First-principles data

MACE-MPA-0 (machine-learned potential) predicts that Zr3Hf2O10 in I4/mmm (+3% (001) biaxial strain) has a volume of 11.8 Å³ per atom.
PET-OMAD-S (machine-learned potential) predicts that rock-salt AgCl has a volume of 20.2 Å³ per atom. When AgCl (Fm-3m) is measured, the volume is 21.33 Å³/atom (diffraction).